[PET-OMat-S (machine-learned potential)] trigonal Co4PdPtNi6 in P3m1, m/n superlattice, m = 1, n = 1: average volume per atom = 12 Å3/atom
[PBEsol] PbTiS3 in Pm-3m: E_form = -0.8 eV/atom
[BEEF-vdW] rhombohedral Sc4CoZnAlGa in R-3m, m/n superlattice, m = 2, n = 2 (remark: doubtful: it includes the strain energy of another functional's geometry): E_form = -0.4 eV/atom
[HSE06] cubic vanadium carbide: average volume per atom = 9 Å3/atom; vs experiment: volume = 9.14 Å³/atom (diffraction)
[r²SCAN] tetragonal MnOF2 in P4/mmm: E_form = -2.2 eV/atom
[LDA] rhombohedral CdZn5Se3S3 in R3, m/n superlattice, m = 1, n = 1: CBM effective mass = 0.11 m₀
[AM05] tetragonal MnCu4ZnInGa in P4/mmm, m/n superlattice, m = 1, n = 1: net spin moment = 0.4 μ_B/atom
[AM05] trigonal YHf2C3 in P-3m1: calculated band gap = 0.0 eV
[LDA] tetragonal dizirconium silicide in P4/nmm: E_form = -0.7 eV/atom; vs experiment: Zr2Si (tetragonal, I4/mcm): formation enthalpy = -208.5 kJ/mol
[r2SCAN-L] cubic W3Ge in Pm-3n: calculated band gap = 0.0 eV
[PBEsol] hexagonal PdRu in P-6m2, m/n superlattice, m = 1, n = 1: average volume per atom = 14 Å3/atom
[rev-vdW-DF2] trigonal Hf2Sn2S2Se5Te in P3m1, m/n superlattice, m = 2, n = 2: average volume per atom = 25 Å3/atom
[r²SCAN] hexagonal niobium disulfide in P6_3mc: near-Fermi-level density of states (DOS, window half-width ≈ 0.4 eV) = 0.519 states/eV per atom
[r²SCAN] Tl2K2SeS in Pmc21, 1 + 1 superlattice: ρ = 5.191 g cm⁻³, mean nearest-neighbour (NN) spacing = 3.012 Å, a-axis lattice constant = 4.920 Å, cell parameter along the b axis = 10.45 Å, unit-cell parameter c = 7.440 Å, average bond length from S to its 7 closest atoms = 3.128 Å
[r²SCAN] L12 TiIr3 in Pm-3m: average volume per atom = 14 Å3/atom; vs experiment: volume = 14.36 Å³/atom (diffraction)
[PBEsol] tetragonal BaAu2Al2 in P4/nmm: near-Fermi-level density of states (DOS, window half-width ≈ 0.4 eV) = 0.577 states/eV per atom